Sr2PbSnO6 (Fm-3m, cubic) by r²SCAN => crystal density 6.937 g/cm^3, mean NN distance 2.220 Å, a-axis length 8.300 Å, mean Pb-site bond distance (CN = 6) 2.119 Å
Heusler MnPd2Ge (Fm-3m, cubic) by GGA-PBEsol => crystal density 9.836 g/cm^3, mean NN distance 2.653 Å, a-axis length 6.126 Å, mean Mn-site bond distance (CN = 8) 2.653 Å; vs lab value: a = 6.174 Å (L2_1, additional phase present)
Ti2C (Fd-3m, cubic), +0.5% biaxial strain in the (001) plane by GGA-PBEsol => crystal density 4.559 g/cm^3, mean NN distance 2.086 Å, distance from titanium to the closest atom in its first coordination shell 2.086 Å, largest Ti–ligand distance in the first coordination shell 2.093 Å, (001) out-of-plane strain -0.538 %
Cu2SiO4 (Fd-3m, cubic) by GGA-PBEsol => crystal density 5.473 g/cm^3, mean NN distance 1.784 Å, a-axis length 8.103 Å, mean Cu-site bond distance (CN = 6) 2.078 Å
B2 NiAl (Pm-3m), -0.5% biaxial strain in the (001) plane by GGA-PBE => crystal density 5.888 g/cm^3, mean NN distance 2.504 Å, distance from aluminum to the closest atom in its first coordination shell 2.504 Å, largest Al–ligand distance in the first coordination shell 2.504 Å, (001) out-of-plane strain 0.795 %; vs lab value: unstrained NiAl (Pm-3m): density 5.86 g/cm³
CoRh (Cmcm, orthorhombic) by GGA-PBEsol (remark: not the ground state) => crystal density 11.04 g/cm^3, mean NN distance 2.412 Å, a-axis length 2.599 Å, unit-cell edge length b 9.512 Å, unit-cell parameter c 3.939 Å, mean Rh-site bond distance (CN = 8) 2.575 Å
Sc2Mn2N3Cl3 (P-6m2, hexagonal) by GGA-PBE => crystal density 3.558 g/cm^3, mean NN distance 2.200 Å, a-axis length 3.580 Å, unit-cell parameter c 14.64 Å, mean Sc-site bond distance (CN = 3) 2.186 Å
NaNiO2 (Cmcm), spins alternating (010) planes by GGA-PBEsol => crystal density 4.797 g/cm^3, mean NN distance 2.007 Å; vs lab value: NaNiO2 (monoclinic low-temperature form, C2/m): density 4.72 g/cm³
GaSc3N4 (Cm) by GGA-PBE => crystal density 4.111 g/cm^3, mean NN distance 2.058 Å, a-axis length 11.22 Å, unit-cell edge length b 3.578 Å, unit-cell parameter c 6.361 Å, β angle of the conventional unit cell 124.5 deg
MnP-type PdSi (Pnma) by GGA-PBEsol => crystal density 7.681 g/cm^3, mean NN distance 2.434 Å, a-axis length 5.587 Å, unit-cell edge length b 3.419 Å, unit-cell parameter c 6.088 Å, mean Pd-site bond distance (CN = 10) 2.653 Å; vs lab value: density 7.62 g/cm³ (MnP type, X-ray density), a = 5.617, b = 3.391, c = 6.153 Å (diffraction, on the paper's own axes)
Ba2PSbO6 (Fm-3m, cubic) by GGA-PBEsol => crystal density 6.633 g/cm^3, mean NN distance 2.032 Å, a-axis length 8.063 Å, mean P-site bond distance (CN = 6) 1.760 Å
ZrSiC2 (P3m1, trigonal) by GGA-PBE => crystal density 4.420 g/cm^3, mean NN distance 1.992 Å, a-axis length 3.342 Å, mean Zr-site bond distance (CN = 4) 2.149 Å
AgTaO3 (R-3c, rhombohedral) by GGA-PBEsol => crystal density 9.359 g/cm^3, mean NN distance 2.066 Å, a-axis length 5.477 Å, unit-cell parameter c 13.80 Å, mean Ag-site bond distance (CN = 6) 2.591 Å; vs lab value: AgTaO3 (perovskite type): density 9.244 g/cm³ (X-ray cell volume)
Cs2S (Fm-3m, cubic) by GGA-PBE => crystal density 3.551 g/cm^3, mean NN distance 3.563 Å, a-axis length 8.228 Å, mean Cs-site bond distance (CN = 4) 3.563 Å; vs lab value: Cs2S (Pnma): density 4.19 g/cm³ (direct density measurement)
hcp Fe by GGA-PBEsol => crystal density 9.462 g/cm^3, mean NN distance 2.377 Å, a-axis length 2.428 Å, unit-cell parameter c 3.840 Å, mean Fe-site bond distance (CN = 12) 2.402 Å; vs lab value: Fe (α, bcc, Im-3m): density 7.87 g/cm³ (298 K)
ordered Hf2ZrSi0.5Ge0.5O8 (P-4m2, tetragonal) by r²SCAN => crystal density 7.128 g/cm^3, mean NN distance 1.862 Å, a-axis length 6.705 Å, unit-cell parameter c 6.494 Å, mean Zr-site bond distance (CN = 4) 1.934 Å
Ag2Se (Pn-3m) by LDA => crystal density 5.824 g/cm^3, mean NN distance 2.390 Å, a-axis length 5.519 Å, mean Se-site bond distance (CN = 4) 2.390 Å; vs lab value: Ag2Se (P212121): density 8.216 g/cm³ (288 K)
FeAl2O4 (Fd-3m, cubic), -1% uniaxial strain along [110] by GGA-PBE => crystal density 4.191 g/cm^3, mean NN distance 1.939 Å, distance from aluminum to the closest atom in its first coordination shell 1.928 Å, largest Al–ligand distance in the first coordination shell 1.943 Å, avg. transverse strain ε_T 0.317 %; vs lab value: unstrained FeAl2O4 (cubic, Fd-3m): density 4.3 g/cm³ (298 K)
TiNbCo4 (F-43m, cubic) by GGA-PBE => crystal density 8.397 g/cm^3, mean NN distance 2.489 Å, a-axis length 6.678 Å, mean Nb-site bond distance (CN = 16) 2.800 Å
Pb3HgTe4 (R3m) by GGA-PBEsol => crystal density 6.608 g/cm^3, mean NN distance 2.968 Å, a-axis length 4.548 Å, unit-cell parameter c 56.07 Å, mean Pb-site bond distance (CN = 4) 3.136 Å
α-CsPbBr3 by GGA-PBEsol => crystal density 4.731 g/cm^3, mean NN distance 3.185 Å, a-axis length 5.882 Å, mean Br-site bond distance (CN = 2) 2.941 Å; vs lab value: a = 5.874 Å (cubic perovskite); CsPbBr3 (orthorhombic, Pnma): density 4.87 g/cm³ (300 K)
ordered Sc0.5Ga0.5N (P4/mmm, tetragonal) by GGA-PBE => crystal density 5.499 g/cm^3, mean NN distance 2.203 Å, a-axis length 3.115 Å, unit-cell parameter c 4.440 Å, mean Ga-site bond distance (CN = 6) 2.208 Å
HgF2 (Fm-3m, cubic) by GGA-PBE => crystal density 8.856 g/cm^3, mean NN distance 2.440 Å, a-axis length 5.635 Å, mean Hg-site bond distance (CN = 8) 2.440 Å; vs lab value: a = 5.537 Å (fluorite, 298 K)
3C-SiC, -1.2% uniaxial strain along [001] by GGA-PBEsol => crystal density 3.233 g/cm^3, mean NN distance 1.884 Å, distance from silicon to the closest atom in its first coordination shell 1.884 Å, largest Si–ligand distance in the first coordination shell 1.884 Å, avg. transverse strain ε_T 0.322 %; vs lab value: unstrained SiC (3C, F-43m): density 3.21 g/cm³
HfTi3Se5O3 (Pmm2, orthorhombic) by GGA-PBEsol => crystal density 5.668 g/cm^3, mean NN distance 2.153 Å, a-axis length 3.264 Å, unit-cell edge length b 8.799 Å, unit-cell parameter c 7.804 Å, mean first-shell distance at the Ti site 1.881 Å
TaAs (Fm-3m, cubic) by GGA-PBEsol => crystal density 12.01 g/cm^3, mean NN distance 2.606 Å, a-axis length 5.211 Å, minimum distance from Ta to any other atom 2.606 Å
Au (Fm-3m) by GGA-PBEsol => crystal density 18.92 g/cm^3, mean NN distance 2.902 Å, a-axis length 4.104 Å, mean Au-site bond distance (CN = 12) 2.902 Å; vs lab value: density 19290 kg/m³ (293 K, pure), a = 4.07 Å (face-centered cubic, 293 K, printed as angstrom, possibly old kX scale)
Pt2NiCu (P-6m2, hexagonal) by GGA-PBE => crystal density 15.35 g/cm^3, mean NN distance 2.663 Å, a-axis length 2.720 Å, unit-cell parameter c 8.653 Å, mean Pt-site bond distance (CN = 12) 2.696 Å
Ruddlesden–Popper Sr3Ti2O7 (I4/mmm, tetragonal) by GGA-PBE => crystal density 4.916 g/cm^3, mean NN distance 2.128 Å, a-axis length 3.938 Å, unit-cell parameter c 20.50 Å, mean Ti-site bond distance (CN = 6) 1.975 Å; vs lab value: a = 3.9, c = 20.38 Å (Sr3Ti2O7 type)
AgCu2In (F-43m) by GGA-PBEsol => crystal density 9.579 g/cm^3, mean NN distance 2.700 Å, a-axis length 6.236 Å, mean In-site bond distance (CN = 8) 2.700 Å
In2TeS (Ama2) by LDA => crystal density 6.051 g/cm^3, mean NN distance 2.752 Å, a-axis length 6.707 Å, unit-cell edge length b 11.36 Å, unit-cell parameter c 11.21 Å
Ag3TaSe2Te2 (Cmm2, orthorhombic) by GGA-PBEsol => crystal density 6.393 g/cm^3, mean NN distance 2.572 Å, a-axis length 8.511 Å, unit-cell edge length b 9.038 Å, unit-cell parameter c 6.198 Å, mean Ag-site bond distance (CN = 6) 2.806 Å